Crystal, Symmetry, Case, Method, Result, observed
NiRu63, Fmm2, -, r2SCAN, rigidity modulus 204 GPa; elastic modulus 510 GPa, -
CuAu-ordered AsGa2P, P-4m2, (113) face, r2SCAN, γ_surf 0.98 J/m^2, -
Ca2N2Zn, I4/mmm, -, HSE06, calculated smallest direct gap 1.97 eV, "smallest direct gap 1.9 eV (crystalline Ca2N2Zn, powder)"
Ni3Fe2(SeO3)6·2H2O, P-1, -, r2SCAN+U+rVV10, E_exf per unit area 38.66 meV/Å², -